Computed values

r²SCAN+D3(BJ)-ATM predicts that VIr2(001) surface (I4_1/amd) (11.5 Å thin film) has a net moment of 0.18 μB per atom.
r2SCAN gives an O atom occupying a N lattice site (site 2 of 8) in ordered Sc0.5In0.5N (R3m) (1 of 24 replaced) a lattice constant a of 3.244 Å, a lattice constant c of 63.10 Å, a mean distance from the doped site to its 6 nearest neighbours of 2.317 Å and a change in volume per atom of -0.098 %.
r2SCAN predicts that low-cristobalite BeF2 has a volume of 11.6 Å³ per atom. When BeF2 (P6222) is measured, the volume is 12.43 Å³/atom (diffraction).
PET-OMat-S (machine-learned potential) predicts that a neutral Mg vacancy defect (next to 1 Ir, 3 Mg and 12 Zn) in Mg3IrZn8 (Cm) (36-atom cell, μi = μi(pure element)) has a defect formation energy of 0.98 eV.
r²SCAN+D3(BJ)-ATM gives a neutral Br vacancy defect in Ba2F2BrI (P4mm) (24-atom supercell) a net spin moment of the cell of 1 μB and a largest spin moment on one atom of 0.021 μB.
r2SCAN gives CoRuPt2Ni3 (Imm2) a volume of 12.6 Å³ per atom.
SevenNet-l3i5 (machine-learned potential) predicts that a neutral interstitial Cu atom in ordered Ba2AuAs0.5P0.5 (P2/m) (32-atom cell, μi = μi(pure element)) has a defect formation energy of 0.08 eV.
PBEsol predicts that a neutral N vacancy defect (next to 4 Hf and 2 Ti) in ordered Hf1.5Ti0.5N (Amm2) (24-atom supercell) has a density of states within about 0.4 eV of the Fermi level of 0.546 states/eV per atom.
r²SCAN+D3(BJ)+SOC predicts that BaCa2Br6(11-20) surface (P-31m) (11.0 Å thin film) (remark: doubtful: it includes the strain energy of another functional's geometry) has a surface energy of 0.34 J/m².
r2SCAN predicts that neutral antisite Rh on the Ga sublattice in La3Rh4Ga2 (C2/m) (27-atom cell, μi = μi(pure element)) has a defect formation energy of 0.96 eV.
r2SCAN predicts that the (001) surface of Zr2Ag4Zn3 (Fmmm) (6.7 Å film) has a surface energy of 1.24 J/m².
optB88-vdW predicts that the (010) surface of Pd3Au4 (Immm) (7.9 Å film) has a work function of 5.55 eV.
r²SCAN+rVV10 gives a Co atom occupying a Hg lattice site in cinnabar-type HgO (x_Co = 8.33%) a lattice constant a of 3.546 Å, a lattice constant c of 8.644 Å, a mean distance from the doped site to its 2 nearest neighbours of 1.904 Å and a change in volume per atom of -3.050 %.
rev-vdW-DF2 predicts that SnHgS2(11-20) surface (P-3m1) (7.3 Å thin film) has a surface energy of 0.41 J/m².
PBEsol+D3 gives a C atom occupying an As lattice site (site 3 of 4) in Ga4Al3As4Sb3 (P1) (1 of 8 replaced) (remark: doubtful: it includes the strain energy of another functional's geometry) a substitution energy of 2.37 eV.
r²SCAN+rVV10 gives a neutral Hf interstitial in ordered BaHf0.5Zr0.5O3 (Fm-3m) (40-atom supercell) (remark: doubtful: the moment doesn't fit the electron count, so bands are partly filled on this k-mesh) a net spin moment of the cell of 2.667 μB and a largest spin moment on one atom of 1.165 μB.